{"formula": "germanium carbide", "sg": "Pm", "case": "+0.5% uniaxial strain along [100]", "xc": "GGA-PBE", "density of states within about 0.2 eV of the Fermi level [states/eV per atom]": 0.232}
{"formula": "ordered W₀.₇₅Mo₀.₂₅O₃", "sg": "P4/mmm", "case": "-3% uniaxial strain along [001]", "xc": "SevenNet-l3i5 (machine-learned potential)", "volume [Å³ per atom]": 14}
{"formula": "HfTaS₂Te₂", "case": "freestanding sheet, +0.5% biaxial strain in its plane", "xc": "r2SCAN meta-GGA", "density of states within about 0.2 eV of the Fermi level [states/eV per atom]": 0.467, "energy relative to the unstrained cell [meV/atom]": 0.352, "mean in-plane stress, positive in tension [N/m]": 0.430}
{"formula": "BaIn₂Al₂", "sg": "Imm2", "case": "+3.6% biaxial strain in the (001) plane", "xc": "GGA-PBEsol", "volume [Å³ per atom]": 27}
{"formula": "GeSiCSn", "sg": "P3m1", "xc": "GGA-PBE", "volume [Å³ per atom]": 19}
{"formula": "ordered Ge₀.₅Si₀.₅O₂", "sg": "Cmmm", "xc": "GLLB-SC", "hole mass (harmonic mean over directions) [m_e]": 1.503}
{"formula": "AuHO", "sg": "Aem2", "case": "-0.8% biaxial strain in the (100) plane", "xc": "r2SCAN+D3(BJ)", "volume [Å³ per atom]": 12}
{"formula": "ordered Cd₀.₂₅Zn₀.₇₅O", "sg": "Amm2", "xc": "GGA-PBEsol", "remark": "doubtful: the gap is so narrow that the bands may be inverted", "mean electron effective mass [electron masses]": 0.09}
{"formula": "Sr₂HfZrO₆", "sg": "P4/mmm", "case": "at 5 GPa", "xc": "HSE06@PBE", "computed band gap [eV]": 5.4}
{"formula": "MnCo₂", "sg": "P3̄m1", "xc": "MACE-MPA-0 (machine-learned potential)", "volume [Å³ per atom]": 11}
{"formula": "ordered Hf₀.₅Ti₀.₅O₂", "sg": "I4̄m2", "case": "at 5 GPa", "xc": "GLLB-SC", "computed smallest direct gap [eV]": 4.623}
{"formula": "AlBAs2", "sg": "C2/m", "xc": "HSE06 hybrid DFT", "computed band gap [eV]": 0.0}
{"formula": "HfTaS2Se2", "sg": "Pm", "case": "+3% biaxial strain in the (100) plane", "xc": "PBE+D3(BJ)", "lattice constant a [Å]": 5.861, "lattice constant b [Å]": 3.606, "lattice constant c [Å]": 6.272, "density [g/cm³]": 7.285, "mean distance to the nearest neighbour [Å]": 2.545, "shortest distance from Se to its first shell of neighbours [Å]": 2.610}
{"formula": "ordered CdSe₀.₈Te₀.₂", "sg": "I4̄m2", "xc": "DFT-LDA", "lowest optical phonon at the zone centre (negative if imaginary) [cm⁻¹]": 23.31}
{"formula": "Zr2FeNi3", "sg": "R-3m", "xc": "optB88-vdW", "volume [Å³ per atom]": 14}
{"formula": "B1 lead(II) sulfide", "xc": "r2SCAN meta-GGA", "volume [Å³ per atom]": 27, "experiment": "volume 26.06 Å³/atom (250 K, diffraction)"}
{"formula": "ScPb₂SbO₆", "sg": "Imm2", "case": "-2.4% biaxial strain in the (100) plane, other dimensions held", "xc": "GGA-PBE", "hole mass (harmonic mean over directions) [m_e]": 0.609, "energy relative to the unstrained cell [meV/atom]": 14.37, "mean in-plane stress, positive in tension [GPa]": -7.175}
{"formula": "NbVN₂", "sg": "Pmm2", "case": "+2.25% biaxial strain in the (001) plane", "xc": "GGA-PBEsol", "volume [Å³ per atom]": 10}
{"formula": "tantalum arsenide", "sg": "P6₃/mmc", "xc": "SCAN", "computed band gap [eV]": 0.0}
{"formula": "TaSbO₅", "sg": "Amm2", "case": "-2.4% uniaxial strain along [010]", "xc": "SevenNet-l3i5 (machine-learned potential)", "energy relative to the unstrained cell [meV/atom]": 5.851, "uniaxial stress, positive in tension [GPa]": -5.476}
{"formula": "GeSi₁₁", "sg": "P3m1", "xc": "rev-vdW-DF2", "computed smallest direct gap [eV]": 0.928}
{"formula": "CePtSi2", "sg": "Cmcm", "case": "-1% biaxial strain in the (100) plane", "xc": "GGA-PBE", "lattice constant a [Å]": 4.312, "lattice constant b [Å]": 16.56, "lattice constant c [Å]": 4.203, "density [g/cm³]": 8.662, "mean distance to the nearest neighbour [Å]": 2.587, "shortest distance from Si to its first shell of neighbours [Å]": 2.394, "experiment": "CePtSi2 (Cmcm): a = 4.288, b = 16.718, c = 4.238 Å (diffraction, on the paper's own axes)"}
{"formula": "LuBiAl₂O₆", "sg": "R32", "xc": "GGA-PBE", "hole mass (harmonic mean over directions) [m_e]": 1.221}
{"formula": "perite PbBiO₂Cl", "case": "-3% biaxial strain in the (100) plane", "xc": "HSE06@PBE", "computed band gap [eV]": 2.8, "experiment": "PbBiO2Cl (Cmcm): optical gap 2.45 eV (at an unstated temperature, by diffuse reflectance, on a powder)"}